First-principles data

| Crystal | Space group | System | experimental value | Theory | Volume [Å³ per atom] |
|---|---|---|---|---|---|
| trigonal Mo$_3$WN$_4$ | P3m1 | P3m1 order with 12% unlike pairs | - | PET-OMat-S (machine-learned potential) | 10.1 |
| monoclinic Ge$_2$SiN$_4$ | P2$_1$/m | -2% uniaxial strain along [100] | - | PBEsol | 11.8 |
| GeSb2Te4 | R-3m | -0.5% biaxial strain in the (0001) plane | - | MACE-MPA-0 (machine-learned potential) | 30.3 |
| cubic BiNaLi$_2$ | Fm-3m | - | - | PET-OMat-S (machine-learned potential) | 21.6 |
| TiGe2O6 | C222 | at 5 GPa | - | PBEsol | 16.7 |
| monoclinic AlGa$_2$InO$_6$ | Cm | - | - | PBEsol | 11.1 |
| rhombohedral Sc$_2$YLaO$_6$ | R3 | - | - | PBEsol | 14.3 |
| ScBiO3 | Cm | - | ScBiO3 (C2): volume = 13.73 Å³/atom (diffraction) | SevenNet-l3i5 (machine-learned potential) | 14.4 |